Relaxed structures from a DFT study of AlN (P63mc) with Te on 6.25% of the N sites (3.0×10²¹ cm⁻³); periodic array of neutral dopants, at the undoped r2SCAN lattice

They can include metastable forms, forms that only their symmetry keeps from distorting, and reference structures, such as a clean host or a free molecule. Many lattices were held, and may come from another functional.

A doped cell (Al16N15Te, net moment 1 μB), relaxed in r2SCAN on the undoped crystal's lattice:
{"group": "P3m1", "cell": {"a": 6.214, "c": 9.958}, "sites": [["Al", "1b", "1/3", "2/3", 0.2443], ["Al", "1b", "1/3", "2/3", 0.7534], ["Al", "1c", "2/3", "1/3", 0.0673], ["Al", "1c", "2/3", "1/3", 0.4926], ["Al", "3d", 0.1655, 0.331, 0.0012], ["Al", "3d", 0.1701, 0.3402, 0.4939], ["Al", "3d", 0.2667, 0.1333, 0.7277], ["Al", "3d", 0.3203, 0.1601, 0.2573], ["N", "1b", "1/3", "2/3", 0.0573], ["N", "1b", "1/3", "2/3", 0.5606], ["N", "1c", "2/3", "1/3", 0.2961], ["N", "3d", 0.1693, 0.3386, 0.8115], ["N", "3d", 0.1703, 0.3407, 0.309], ["N", "3d", 0.3208, 0.1604, 0.0716], ["N", "3d", 0.3326, 0.1663, 0.5416], ["Te", "1c", "2/3", "1/3", 0.8229]]}
